DFT results

Crystal, Symmetry, Case, measured, Theory, Remark, Result
half-Heusler PdSnZr, -, ε_biax = -0.75% in the (111) plane, -, MACE-MPA-0 (machine-learned potential), -, lowest optical phonon at the zone centre (negative if imaginary) 167.8 cm⁻¹
Fe2Pt3, "R-3m, No. 166", ε_biax = -1.5% in the (0001) plane, -, EAM (force field), -, volume 13.4 Å³ per atom
C3HfNbTa, "P3m1, No. 156", -, -, PET-OMat-S (machine-learned potential), -, volume 11.7 Å³ per atom
FeGe2LaMn, "I-4m2, No. 119", -, -, DFT (PBEsol), doubtful, density of states within about 0.2 eV of the Fermi level 0.501 states/eV per atom; spin polarisation near the Fermi level 16.87 %
BiKO3Zn4, "P-6m2, No. 187", -, -, MACE-MPA-0 (machine-learned potential), -, shear modulus (Hill average) 20.14 GPa; Young's modulus (Hill average) 52.46 GPa; elastic constant C11 103.4 GPa; elastic constant C12 54.87 GPa; elastic constant C13 22.27 GPa; elastic constant C33 45.07 GPa
K3MnPb4, "Pmmn, No. 59", -, -, DFT (PBE), -, largest spin moment on one atom 3.970 μB
KLiH2S2, P-4m2, at 4 GPa, -, DFT (PBEsol), doubtful, hole mass (harmonic mean over directions) 1.030 m_e
Sc5In2N7, C2/m, C2/m order with 48% unlike pairs, -, r2SCAN meta-GGA, -, energy relative to the C2/m order with 38% unlike pairs 6.130 meV/atom
AgTa2, "I4/mcm, No. 140", -, -, WC, -, density of states within about 0.2 eV of the Fermi level 0.794 states/eV per atom
BiO6Pb2Ta, "Fm-3m, No. 225", -, -, SevenNet-l3i5 (machine-learned potential), -, volume 15.9 Å³ per atom
Bi2GeSe2Te2, "I-4m2, No. 119", -, -, PET-MAD-S 1.6 (machine-learned potential), -, energy of formation -0.12 eV per atom
Cd2SSe3Zn2, "Pm, No. 6", -, -, r2SCAN meta-GGA, -, volume 24.9 Å³ per atom
Ga2Al3P2As3, Imm2, "-3% biaxial strain in the (100) plane, other dimensions held", -, DFT (PBE), -, "hole mass (harmonic mean over directions) 0.244 m_e; energy relative to the unstrained cell 23.70 meV/atom; mean in-plane stress, positive in tension -5.906 GPa"
hafnium orthosilicate (HfSiO4), "P2_1, No. 4", ε_biax = -3% in the (001) plane, -, DFT (PBEsol), doubtful, hole mass (harmonic mean over directions) 3.953 m_e
cubic vanadium monocarbide, -, -, "shear modulus 157 GPa (298 K), Young's modulus 430 GPa (polycrystal, ultrasonic)", DFT-LDA, -, density of states within about 0.2 eV of the Fermi level 0.535 states/eV per atom; mean Fermi velocity 4.853 10⁵ m/s; shear modulus (Hill average) 234.8 GPa; Young's modulus (Hill average) 574.6 GPa; elastic constant C11 741.5 GPa; elastic constant C12 148.5 GPa
SeSnTe, -, 2D sheet, -, PW91, -, density of states within about 0.2 eV of the Fermi level 0.731 states/eV per atom
Li5N2ScTe, "P4/mmm, No. 123", -, -, DFT-LDA, -, density 2.946 g/cm³; mean distance to the nearest neighbour 2.090 Å; lattice constant a 4.081 Å; lattice constant c 7.961 Å; mean distance from the Sc site to its 2 nearest neighbours 2.090 Å
PtSi, F-43m, -, -, revPBE, -, density of states within about 0.2 eV of the Fermi level 0.406 states/eV per atom; mean Fermi velocity 9.536 10⁵ m/s
Ag2GaInO4, "P-6m2, No. 187", -, -, DFT (PBE), -, calculated smallest direct gap 0.999 eV
silicon diselenide (SiSe2), "Ibam, No. 72", -, "a = 5.998, b = 9.669, c = 5.851 Å (diffraction, on the paper's own axes), density 3.65 g/cm³", PBE+D3(BJ), -, lattice constant a 5.857 Å; lattice constant b 9.464 Å; lattice constant c 5.838 Å; density 3.818 g/cm³; mean distance to the nearest neighbour 2.297 Å; shortest distance from Si to another atom 2.297 Å
ScIn3O6, R3, +3% biaxial strain in the (0001) plane, -, PBE0, -, calculated smallest direct gap 4.192 eV
cubic LAO, -, ε_biax = +1% in the (001) plane, -, PET-OMat-S (machine-learned potential), -, "energy relative to the unstrained cell 2.317 meV/atom; mean in-plane stress, positive in tension 3.328 GPa"
InN, F-43m, -2.4% biaxial strain in the (001) plane, unstrained InN (P63mc): volume 15.39 Å³/atom (diffraction), rSCAN, -, volume 15.2 Å³ per atom
CdCoO3, "P4/mmm, No. 123", initially P4/mmm, -, DFT (PBEsol), -, energy of formation -0.77 eV per atom